Computed values

1. Cs<sub>2</sub>MoF<sub>5</sub> (P4/mmm): PET-OMat-S (machine-learned potential) (remark: not the ground state) mean atomic volume 25 A^3/atom
2. LaZnPO (R-3m): DD-RSH-CAM calculated energy gap 2.2 eV; vs expt.: LaZnPO (P4/nmm): band gap 1.5 eV (approximate)
3. GaAlTe<sub>3</sub> (R32): PET-OMAD-S (machine-learned potential) elastic tensor component C<sub>44</sub> 8.21 GPa, VRH Poisson's ratio 0.385, polycrystalline P-wave velocity 3.542 km s⁻¹, polycrystalline transverse sound velocity 1.531 km s⁻¹, Debye temperature from elastic constants 171.9 K
4. HgCd<sub>5</sub>S<sub>3</sub>Se<sub>3</sub> (P3m1): HSE06 E<sub>form</sub> -0.7 eV per atom
5. 1T-TiTe2 (P-3m1): HISS calculated energy gap 0.0 eV; vs expt.: band gap 0 eV (metallic, no gap)
6. B2 PdAl (Pm-3m), [110]–[001] shear strain: +1.12%: TM DOS near E<sub>F</sub> (about ±0.2 eV) 0.320 states/eV per atom, Fermi-surface average of v<sub>F</sub> 10.26 10⁵ m/s, strain energy per atom 0.540 meV atom⁻¹, τ 1.121 GPa
7. Sn2Si (Imma): LDA DOS near E<sub>F</sub> (about ±0.2 eV) 0.110 states/eV per atom
8. Lu<sub>4</sub>Ir<sub>2</sub>AgAuC<sub>2</sub> (I4/mmm), [100]–[001] shear strain: +1.12%: HSE06 DOS near E<sub>F</sub> (about ±0.2 eV) 0.210 states/eV per atom, strain energy per atom 0.355 meV atom⁻¹, τ 0.556 GPa
9. ZnInAsSe (R3m), ε<sub>biax</sub> = -0.5% in the (0001) plane: MACE-MPA-0 (machine-learned potential) mean atomic volume 27 A^3/atom
10. Na2PbSnCl6 (R3), -1% uniaxial strain along [0001]: HSE06 calculated energy gap 4.3 eV
11. Ag<sub>4</sub>Sn (C2/m): TM DOS near E<sub>F</sub> (about ±0.2 eV) 0.268 states/eV per atom
12. manganese telluride (MnTe) (Cmc2<sub>1</sub>): r2SCAN maximum atom-resolved spin moment 4.477 μ_B; vs expt.: MnTe (NiAs type, P63/mmc): ordered moment 5 μB (for Mn)
13. Ga<sub>5</sub>N<sub>4</sub>P (Imm2): r2SCAN-L (remark: doubtful: it includes the strain energy of another functional's geometry) E<sub>form</sub> -0.5 eV per atom
14. Ca3La4O9 (R32): r2SCAN+D4 average high-frequency dielectric constant 3.829, zero-frequency electronic refractive index (directional average) 1.957, Δn (n<sub>e</sub> − n<sub>o</sub>) -0.014
15. Cd<sub>3</sub>Hg<sub>2</sub>Zn<sub>3</sub>S<sub>8</sub> (P3m1), ε<sub>biax</sub> = -1% in the (0001) plane: Stillinger-Weber (force field) mean atomic volume 23 A^3/atom
16. RbKNa<sub>2</sub>MgZn<sub>3</sub>P<sub>4</sub> (Cm): LDA (remark: doubtful: it includes the strain energy of another functional's geometry) E<sub>form</sub> -0.5 eV per atom